First-principles data

[r2SCAN meta-GGA] NdCoC2 (space group Amm2) (remark: 4f moments left out): magnetic moment per atom = 0.00 Bohr magnetons per atom
[rev-vdW-DF2] BaCaH₄ (space group Pmc2₁): magnetic moment per atom = 0.00 Bohr magnetons per atom
[r2SCAN meta-GGA] GeSi7C8 (space group Pm): magnetic moment per atom = 0.00 Bohr magnetons per atom
[r2SCAN meta-GGA] GaNiPt (space group C2/m): magnetic moment per atom = 0.00 Bohr magnetons per atom
[r2SCAN meta-GGA] AlHO (space group P2₁3): magnetic moment per atom = 0.00 Bohr magnetons per atom
[r²SCAN+rVV10] Rb2AgSbCl6 (space group R-3): magnetic moment per atom = 0.00 Bohr magnetons per atom
[r2SCAN meta-GGA] WReSi3 (space group P4/nmm): magnetic moment per atom = 0.00 Bohr magnetons per atom
[r2SCAN meta-GGA] CuHoSi (space group P6₃/mmc) (remark: 4f moments left out): magnetic moment per atom = 0.00 Bohr magnetons per atom; vs observed: saturation moment per atom 3.157 μB (in a saturating field, magnetization)
[r2SCAN meta-GGA] BaO₅Sr₄ (space group C2/m): magnetic moment per atom = 0.00 Bohr magnetons per atom
[r²SCAN+rVV10] RbTe₂Y (space group P6₃/mmc): magnetic moment per atom = 0.00 Bohr magnetons per atom
[r²SCAN+rVV10] CsOs2B2 (space group I4/mmm): magnetic moment per atom = 0.00 Bohr magnetons per atom
[r²SCAN+rVV10] LiUTe2 (space group P-3m1) (remark: the magnetic order is undecided): magnetic moment per atom = 0.75 Bohr magnetons per atom
[r²SCAN+rVV10] AuSiTh (space group P6̄m2): magnetic moment per atom = 0.00 Bohr magnetons per atom
[r2SCAN meta-GGA] CPbSc₃ (space group Pm3̄m): magnetic moment per atom = 0.00 Bohr magnetons per atom
[r2SCAN meta-GGA] B₁₂Mg₃V₅ (space group P6̄m2): magnetic moment per atom = 0.00 Bohr magnetons per atom
[r2SCAN meta-GGA] F₆KKrP (space group F4̄3m): magnetic moment per atom = 0.00 Bohr magnetons per atom
[r2SCAN meta-GGA] Ga₃LiO₅ (space group Cm): magnetic moment per atom = 0.00 Bohr magnetons per atom
[r2SCAN meta-GGA] Hf₂NOP (space group P3m1): magnetic moment per atom = 0.00 Bohr magnetons per atom
[r2SCAN meta-GGA] WCoP (space group Pnma): magnetic moment per atom = 0.00 Bohr magnetons per atom
[DFT (PBE)] GaLiPt₂ (space group Fm3̄m): magnetic moment per atom = 0.00 Bohr magnetons per atom
[DFT (PBE)] GdIr₆Ta (space group Fm3̄m): magnetic moment per atom = 0.86 Bohr magnetons per atom
[r2SCAN meta-GGA] La2ON (space group P4/mmm): magnetic moment per atom = 0.00 Bohr magnetons per atom
[r2SCAN meta-GGA] Rh2Ir2Pd (space group I4/mmm): magnetic moment per atom = 0.00 Bohr magnetons per atom
[optB86b-vdW] Nb₂Se (space group I4/mmm): magnetic moment per atom = 0.00 Bohr magnetons per atom
[r2SCAN meta-GGA] Co2AlSi2 (space group P-3m1): magnetic moment per atom = 0.00 Bohr magnetons per atom
[r2SCAN meta-GGA] BNdPt₃ (space group P4mm) (remark: 4f moments left out): magnetic moment per atom = 0.00 Bohr magnetons per atom
[r²SCAN+rVV10] CsGe₄Ni₄Th (space group P4/mmm): magnetic moment per atom = 0.09 Bohr magnetons per atom
[r²SCAN+rVV10] cesium cadmium orthophosphate (space group P6₃): magnetic moment per atom = 0.00 Bohr magnetons per atom
[DFT-LDA] AlReSi (space group Cmcm): magnetic moment per atom = 0.00 Bohr magnetons per atom
[r²SCAN+U] BiMoNaO₆ (space group R3): magnetic moment per atom = 0.00 Bohr magnetons per atom
[r²SCAN+rVV10] caesium hydride (space group Pm3̄m): magnetic moment per atom = 0.00 Bohr magnetons per atom
[r²SCAN+rVV10] CuInSSe (space group I2₁2₁2₁): magnetic moment per atom = 0.00 Bohr magnetons per atom